How well do first-principles methods describe TbVO2(SeO3)2 (P21/m)?

### Volume
| source | value | notes |
|---|---|---|
| lab | 13.14 Å³/atom | 293 K, diffraction |
| r2SCAN | 13.07 Å³/atom | calculated |